Calculated properties

Experiment gives unstrained LiI (rock salt, Fm-3m) a band gap of 6.1 eV (mostly low-temperature values). Within HSE06@PBE, rocksalt LiI (-2% (001) biaxial strain) is found to have a computed band gap of 5.20 eV. Within HSE06@PBE, Ca2 I2 Mg1 N2 Zn1 in Cmm2 (in the Ca2MgCdN2I2 lattice) is found to have a computed band gap of 1.49 eV. Within HSE06@PBE, Cd6S5Se in P3m1 is found to have a computed band gap of 1.63 eV. Within PBE, titanium platinum silicide (TiPtSi) in Pnma (-0.8% (001) biaxial strain) is found to have a computed band gap of 0.00 eV. Within rSCAN, Cu1 S1 Sc1 Te1 in Pmm2 (-3% [001] uniaxial strain) is found to have a computed band gap of 0.00 eV. magnesium sulfide (MgS) in P63mc was studied in LDA, where its computed band gap equals 3.36 eV. Within HSE03, platinum palladium selenide (PtPdSe4) in P21/c (+3% (001) biaxial strain) is found to have a computed band gap of 0.00 eV. Within r2SCAN0, BiCl in C2/m is found to have a computed band gap of 1.80 eV. lithium titanium molybdenum oxide (Li2TiMoO6) in R3 (in the Li2ZrMoO6 lattice) was studied in HSE06, where its computed band gap equals 4.49 eV. As measured, ZrTiO4 (alloy, Pbcn) has a band gap of 3.65 eV (diffuse reflectance at room temperature). Within LDA, zirconium titanium oxide (ZrTiO4) in R-3m is found to have a computed band gap of 1.46 eV. Measurements on unstrained CePd2Si2 (I4/mmm) find a band gap of 0 eV (a metal, no gap). Within PBEsol, CePd2Si2 in I4/mmm (-0.8% biaxial strain in the (001) plane) is found to have a computed band gap of 0.00 eV. Ge4 Si3 Sn1 in P3m1 (+3.6% biaxial strain parallel to (0001), zero out-of-plane strain) was studied in PBEsol, where its computed band gap equals 0.00 eV. the Zr-Al-Ga-Sn compound Zr10AlGaSn6 in P-31m was studied in LDA, where its computed band gap equals 0.00 eV. A two-dimensional crystal of tin sulfide (SnS2) (both in-plane lattice constants changed by +0.75%) was studied in PBE+SOC, where its computed band gap equals 1.67 eV. Within PW91, tetragonal PbTiO3 in P4mm (-1.6% [001] uniaxial strain) is found to have a computed band gap of 1.92 eV. Within GW (G0W0 from PBE), indium aluminum oxide (InAlO3) in P63/mmc (+2% (10-10) biaxial strain) is found to have a computed band gap of 3.59 eV. Within HSE06@PBE, Al1 As1 B1 N1 in P-6m2 (+1% (0001) biaxial strain) is found to have a computed band gap of 1.05 eV. Ge1 Si7 in P-43m was studied in LDA, where its computed band gap equals 0.26 eV. When FeGe (hexagonal kagome (CoSn type), P6/mmm) is measured, the band gap is 0 eV (metallic, no gap). Within PBE, hexagonal FeGe (NM calculation) is found to have a computed band gap of 0.00 eV. In experiments on unstrained PdS2 (Pbca), the band gap is 0.7 eV. palladium sulfide (PdS2) in Pbca (-2.4% (001) biaxial strain) was studied in PBE+D3(BJ) (remark: doubtful: the gap is so narrow that the bands may be crossed or inverted), where its computed band gap equals 0.06 eV. NbMoS4 in R3m was studied in r2SCAN+rVV10, where its computed band gap equals 0.00 eV. Experimentally, B1 C2 N1 (phase not stated) has a band gap of 2.0 eV. B1 C2 N1 in Pmm2 was studied in GW (G0W0 from PBE), where its computed band gap equals 2.98 eV. Experiment gives unstrained MoP (P-6m2) a band gap of 0 eV (a metal, no gap). hexagonal MoP (-2.4% strain along the [0001] axis, no transverse cell relaxation) was studied in LDA, where its computed band gap equals 0.00 eV. hafnium selenide (HfSe) in P-6m2 was studied in PBEsol, where its computed band gap equals 0.00 eV. Within PBEsol, cadmium zinc sulfide (CdZnS2) in P-4m2 (+1% [110] uniaxial strain) is found to have a computed band gap of 1.57 eV. C1 Ge1 Sn2 in R3m was studied in r2SCAN, where its computed band gap equals 0.00 eV. Within PBE, RuRh2Ni in P3m1 (on the lattice of RuCo2Ni) is found to have a computed band gap of 0.00 eV. copper indium aluminum oxide (Cu3In2AlO6) in P-3m1 (-1% (10-10) biaxial strain) was studied in PBEsol, where its computed band gap equals 0.59 eV. ilmenite-type MnGeO3 in R-3 was studied in HSE06, where its computed band gap equals 3.57 eV. As measured, AlP (zincblende, F-43m) has a band gap of 2.45 eV (298 K, indirect). 2H-AlP was studied in GW (G0W0 from PBE), where its computed band gap equals 2.80 eV. the Y-Ga-Tl compound YGaTl in P-62m was studied in PBEsol, where its computed band gap equals 0.00 eV. Within PBE0@PBE, Ge1 N8 Si3 Sn2 in Pm (-3% (001) biaxial strain) is found to have a computed band gap of 3.87 eV.